Q: What does HSE06 hybrid DFT give for Zn substituting for Ni in NiAlGe [F-43m] (1 in 8)?
A: The substitution energy E$_{sub}$ is 1.68 eV.

Task: estimate the r2SCAN meta-GGA result for Sc5Pd4Si6 [Immm].
Answer: unit-cell edge length a 3.982 Å, unit cell dimension b 9.467 Å and length of lattice vector c 13.21 Å
As measured, Sc5Pd4Si6 (Immm) has a = 3.977, b = 9.46, c = 13.159 Å (293 K, diffraction, on the paper's own axes).

Task: estimate the DFT (PBEsol) result for a niobium-on-titanium substitution (next to 8 Ti and 4 Zn) in AuTi$_{4}$Zn [P4/mmm] (1-in-16 replacement).
Answer: substitution energy E$_{sub}$ 0.46 eV

Q: What does HSE06 hybrid DFT give for Na$_{2}$PtSe$_{2}$(1 0 0) surface [Cmc2$_{1}$] (3.7-Å-thick slab)?
A: The calculated direct gap E$_{g}$,dir is 1.895 eV.

Q: What does DFT (PBEsol) give for a platinum-on-palladium substitution (site 1 of 3) in Ge$_{4}$Ni$_{5}$Pd$_{3}$ [Pm] (1-in-6 replacement)?
A: The DOS near E$_{F}$ (about ±0.4 eV) is 0.496 states/eV per atom.

Q: What does r2SCAN meta-GGA give for SSiU(1 0 0) surface [P4/nmm] (7.4-Å-thick slab)?
A: The DOS near E$_{F}$ (about ±0.2 eV) is 0.486 states/eV per atom, the spin polarization near E$_{F}$ is 77.55 % and the largest single-site spin moment (m$_{max}$) is 2.279 μ_B.

Q: What does rev-vdW-DF2 give for Ge$_{2}$PtRh [Pmn2$_{1}$] (remark: doubtful: it includes the strain energy of another functional's geometry)?
A: The ΔE$_{f}$ is -0.45 eV/atom.

Q: What does DFT-LDA give for Sr2Au3Ga [Pmm2]?
A: The DOS near E$_{F}$ (about ±0.4 eV) is 0.519 states/eV per atom.

Task: estimate the r²SCAN+rVV10 result for Ag substituting for Sn in SnTi3O7 [P21/m] (1 in 4).
Answer: largest single-site spin moment (m$_{max}$) 0.132 μ_B

Q: What does r2SCAN meta-GGA give for a neutral Pt vacancy in Ru3Pt2 [I4/mmm] (25-atom cell)?
A: The DOS near E$_{F}$ (about ±0.4 eV) is 1.058 states/eV per atom.

Q: What does r2SCAN meta-GGA give for Mn$_{2}$O$_{6}$Zn(11$\bar{2}$0) surface [P$\bar{3}$1m] (9.6-Å-thick slab)?
A: The γ$_{surf}$ is 1.05 J/m2.

Task: estimate the SCAN+rVV10 result for Br substituting for S (site 2 of 2) in Hf3TiS4Se4 [P-3m1] (1 in 12) (remark: doubtful: it includes the strain energy of another functional's geometry).
Answer: substitution energy E$_{sub}$ 0.36 eV

Task: estimate the DFT (PBEsol) result for NdP$_{2}$Rh$_{2}$(1 0 0) surface [P4/nmm] (4.1-Å-thick slab).
Answer: WF 3.94 eV

Q: What does r²SCAN+SOC give for F$_{3}$Y [P$\bar{3}$c1]?
A: The V/N is 11.5 Å³ per atom.
When F3Y (Pnma) is measured, the volume is 11.96 Å³/atom (diffraction).

Task: estimate the HSE06 hybrid DFT result for a neutral missing niobium atom (site 1 of 4) in ordered Ta$_{0.125}$Nb$_{0.875}$As$_{0.375}$P$_{0.625}$ [C2] (32-atom simulation cell, with respect to the elemental phases) (remark: doubtful: it includes the strain energy of another functional's geometry).
Answer: E$_{form}$ 4.84 eV

Q: What does r2SCAN meta-GGA give for a tin-on-tantalum substitution in M-type GdO$_{4}$Ta (1-in-4 replacement)?
A: The total spin moment m$_{s}$ of the cell is 27 μ_B and the largest single-site spin moment (m$_{max}$) is 6.927 μ_B.

Task: estimate the HSE06 hybrid DFT result for CuFe$_{3}$Ni$_{2}$Pd [P1] (remark: doubtful: it includes the strain energy of another functional's geometry).
Answer: ΔE$_{f}$ -0.11 eV/atom

Task: estimate the HSE06 hybrid DFT result for In$_{3}$Ni$_{5}$Sn$_{2}$ [Cmcm] (remark: doubtful: it includes the strain energy of another functional's geometry).
Answer: ΔE$_{f}$ -0.27 eV/atom

Task: estimate the DFT (PBEsol) result for a beryllium-on-chromium substitution in CCr$_{2}$Ga MAX phase (1-in-16 replacement).
Answer: DOS near E$_{F}$ (about ±0.4 eV) 0.826 states/eV per atom, spin polarization near E$_{F}$ 5.43 %, total spin moment m$_{s}$ of the cell 1.991 μ_B and largest single-site spin moment (m$_{max}$) 0.391 μ_B

Q: What does r2SCAN meta-GGA give for C$_{3}$N$_{4}$Ti$_{4}$V$_{3}$ [R3m] (remark: doubtful: the cells may be in different spin or electronic states, so their differences needn't come from the stated change)?
A: The DOS near E$_{F}$ (about ±0.4 eV) is 0.486 states/eV per atom.

Task: estimate the DFT (PBEsol) result for a neutral missing nitrogen atom (site 1 of 4) in AlGaN$_{4}$Zn$_{3}$ [Cc] (36-atom simulation cell).
Answer: calculated largest spacing between adjacent energy levels near the Fermi level 1.101 eV and calculated HOMO-LUMO gap 0.000 eV

Q: What does HSE06 hybrid DFT give for Ba$_{2}$Ga$_{3}$Si(11$\bar{2}$0) surface [P$\bar{6}$m2] (4.3-Å-thick slab)?
A: The WF is 2.91 eV.

Q: What does r²SCAN+SOC give for Ag$_{3}$La$_{4}$Sn(1 0 0) surface [I4/mmm] (13.5-Å-thick slab)?
A: The WF is 3.10 eV.

Q: What does r2SCAN meta-GGA give for the (110) surface of RbAgC2 [P4/mmm] (12.6 Å film)?
A: The ionization potential (IP) is 5.08 eV.

Q: What does DFT (PBEsol) give for a sulfur-on-selenium substitution (site 2 of 3) in Pb$_{6}$Se$_{5}$Te [Pmmm] (1-in-20 replacement)?
A: The substitution energy E$_{sub}$ is 0.05 eV.

Q: What does mBEEF give for Hg substituting for In (next to 1 As and 5 Sb) in In7As3Sb4 [C2/m] (1 in 21) (remark: doubtful: it includes the strain energy of another functional's geometry)?
A: The substitution energy E$_{sub}$ is 0.33 eV.

Task: estimate the r²SCAN+D3(BJ) result for neutral titanium on the magnesium site in Li$_{2}$MgO$_{4}$Ti [I$\bar{4}$m2] (40-atom simulation cell, with respect to the elemental phases).
Answer: E$_{form}$ -0.42 eV

Task: estimate the HSE06 hybrid DFT result for CdS$_{3}$Zn$_{2}$ [R3m].
Answer: unit-cell edge length a 3.934 Å, length of lattice vector c 29.19 Å, density 4.321 g cm⁻³, mean nearest-neighbour (NN) spacing 2.377 Å and shortest interatomic contact 2.341 Å

Q: What does DFT (PBEsol) give for an iodine-on-tellurium substitution in ordered CdSe$_{0.75}$Te$_{0.25}$ [Pc] (1-in-4 replacement)?
A: The calculated largest spacing between adjacent energy levels near the Fermi level is 0.458 eV and the calculated HOMO-LUMO gap is 0.000 eV.

Task: estimate the DSH result for KGeF2Cl [P21/m].
Answer: calculated VBM–CBM gap 5.74 eV

Task: estimate the HSEsol+SOC result for CaGaIrSn(1 1 0) surface [Cmc2$_{1}$] (11.8-Å-thick slab) (remark: doubtful: it includes the strain energy of another functional's geometry).
Answer: γ$_{surf}$ 1.35 J/m2

Q: What does r²SCAN+rVV10 give for Cu$_{3}$Ti [P6$_{3}$/mmc]?
A: The DOS near E$_{F}$ (about ±0.4 eV) is 0.872 states/eV per atom.